Volume: theory against experiment

half-Heusler YPtSb. Calculations give 23.56 Å³/atom with PBE0, 23.57 Å³/atom with DFT-HSE06, 22.63 Å³/atom with DFT (LDA), 24.16 Å³/atom with DFT-PBE and 23.19 Å³/atom with DFT-PBEsol. Measurements give 23.05 Å³/atom (diffraction).

β-FeSO4. Calculations give 10.94 Å³/atom with DFT (LDA), 11.8 Å³/atom with DFT-r2SCAN, 12.04 Å³/atom with PBE0, 12.06 Å³/atom with DFT-HSE06 and 11.67 Å³/atom with DFT-PBEsol. Experiment gives 11.81 Å³/atom (293 K, diffraction).

La2Fe2S5 (Cmc21). Calculations give 20.68 Å³/atom with DFT-r2SCAN. In the lab it is 20.85 Å³/atom (diffraction).

CH3N5OZn (Pbcm). Calculations give 9.57 Å³/atom with r2SCAN+rVV10. Experiment gives 9.96 Å³/atom (293 K, diffraction).

CHLiO2 (C2/c). Calculations give 11.6 Å³/atom with r2SCAN+rVV10. Experiment gives 12.04 Å³/atom (300 K, diffraction) and 12.03 Å³/atom (121 K, diffraction).

Ag2(NO3)Cl (Pnma). Calculations give 14.39 Å³/atom with r2SCAN+rVV10 and 14.9 Å³/atom with DFT-r2SCAN. In the lab it is 15.18 Å³/atom (diffraction).

bcc U. Calculations give 19.16 Å³/atom with DFT-PBEsol, 19.35 Å³/atom with DFT-HSE06, 20.16 Å³/atom with PET-OMat-S (machine-learned potential), 19.72 Å³/atom with DFT-r2SCAN and 24.01 Å³/atom with vdW-DF2. Measurements give 22.03 Å³/atom (diffraction).

PdSe (P42/mbc). Calculations give 19.02 Å³/atom with DFT (LDA), 19.92 Å³/atom with DFT-HSE06, 20.52 Å³/atom with DFT-PBE, 19.92 Å³/atom with PBE0 and 20.08 Å³/atom with DFT-r2SCAN. In the lab it is 19.50 Å³/atom (153 K, diffraction).

K4P4O8N4H4·4H2O (P21/c). Calculations give 11.7 Å³/atom with DFT-r2SCAN. Experiment gives 11.87 Å³/atom (diffraction).

CaSi2B2O8 (Pnma). Calculations give 10.54 Å³/atom with PBE0, 10.83 Å³/atom with DFT-PBE, 10.49 Å³/atom with DFT-PBEsol, 10.49 Å³/atom with DFT-r2SCAN and 10.13 Å³/atom with DFT (LDA). Measurements give 10.45 Å³/atom (298 K, diffraction) and 10.46 Å³/atom (diffraction).

AgPO3 (P21/c). Calculations give 12.85 Å³/atom with r2SCAN+rVV10 and 13.15 Å³/atom with DFT-r2SCAN. Measurements give 13.24 Å³/atom (293 K, diffraction).

SmAsS (Pnma). Calculations give 21.9 Å³/atom with DFT-r2SCAN, 22.04 Å³/atom with DFT-PBE and 21.62 Å³/atom with r2SCAN+rVV10. In the lab it is 21.47 Å³/atom (diffraction).